First-principles data

compound & space group & case & lab value & functional & remark & highest-frequency Γ mode without LO–TO splitting [1/cm] \\
\hline
Sb$_{4}$S$_{4}$I$_{3}$Cl & Cm & cell parameters taken from Sb$_{4}$Se$_{4}$I$_{3}$Cl & - & PET-OMat-S+D3(BJ) (machine-learned potential) & without LO-TO splitting & 252 \\
Mg$_{3}$HgTe$_{4}$ & P-43m & +3% uniaxial deformation along [001], cell otherwise fixed & - & PET-OMat-S (machine-learned potential) & without LO-TO splitting & 248 \\
Ti$_{2}$NbW$_{3}$N$_{6}$ & R3 & - & - & PBEsol & without LO-TO splitting & 625 \\
CaO$_{4}$Br$_{2}$ & Ccce & cell parameters taken from SrO$_{4}$Br$_{2}$ & - & r2SCAN+D3(BJ) & without LO-TO splitting & 730 \\
La4Mg3Ga & R-3m & - & - & HISS & without LO-TO splitting & 208 \\
CuAlSnSe4 & I-4 & -1% biaxial strain in the (001) plane & - & HSE06 & without LO-TO splitting & 357 \\
Ba$_{4}$Cd & I4/m & - & - & r²SCAN & without LO-TO splitting & 86 \\
TiVNi & I4mm & - & - & PBEsol & without LO-TO splitting & 286 \\
Ge5SnS5Te & P3m1 & -3.6% biaxial strain in the (0001) plane, other dimensions held & - & r2SCAN+rVV10 & doubtful: it relaxed to a cell whose proportions differ from the given one's by over 8%; without LO-TO splitting & 355 \\
GeSi$_{3}$ & P-4m2 & at a pressure of 3 GPa & Si0.75Ge0.25 (diamond-type random alloy, Fd-3m): highest zone-centre phonon = 502 cm⁻¹ (film, 300 K, Raman scattering) & PBEsol & without LO-TO splitting & 505 \\
Co$_{5}$Ga & Cmmm & - & - & PBEsol & without LO-TO splitting & 274 \\
NaCaCdP & F-43m & - & - & PBEsol & without LO-TO splitting & 187 \\
Zr$_{3}$MoPt$_{2}$Si$_{3}$ & Amm2 & - & - & PET-OMat-S (machine-learned potential) & without LO-TO splitting & 366 \\
Rb$_{2}$PdF$_{3}$Cl & Amm2 & cell parameters taken from K$_{2}$PdF$_{3}$Cl & - & r²SCAN & without LO-TO splitting & 527 \\
moganite (SiO$_{2}$) & - & (010) biaxial strain, ε = +0.5% & unstrained SiO2 (P42/mnm): highest zone-centre phonon = 966.2 cm⁻¹ (Raman) & r2SCAN+D3(BJ)-ATM & without LO-TO splitting & 1201 \\
MgLaPd$_{2}$Al & I-4m2 & - & - & PBEsol & without LO-TO splitting & 311 \\
MgSc2GeO6 & P-3m1 & +0.8% biaxial strain in the (0001) plane & - & PBEsol & without LO-TO splitting & 766 \\
Cd$_{3}$Hg$_{3}$Se$_{5}$Te & P3m1 & (10-10) biaxial strain, ε = -0.5% & - & Stillinger-Weber (force field) & without LO-TO splitting & 253 \\
VHfCN & P4/nmm & - & - & MACE-MPA-0 (machine-learned potential) & without LO-TO splitting & 666 \\
CaMg2CdO4 & Cmmm & - & - & r2SCAN+D3(BJ)-ATM & without LO-TO splitting & 592 \\
hcp Ru & - & - & - & GFN1-xTB (tight binding) & without LO-TO splitting & 196 \\
Ta2Hf2GeSi & P4mm & - & - & PET-MAD-S 1.6 (machine-learned potential) & without LO-TO splitting & 387 \\
Hf2ZrCN2 & P3m1 & -1.5% uniaxial strain along [11-20] & - & r²SCAN & without LO-TO splitting & 615 \\
CClN & Pmmn & at a pressure of 1.5 GPa & CClN (Pmmn) at ambient pressure: highest zone-centre phonon = 2210 cm⁻¹ (polycrystal, 78 K, Raman) & LDA & without LO-TO splitting & 2243 \\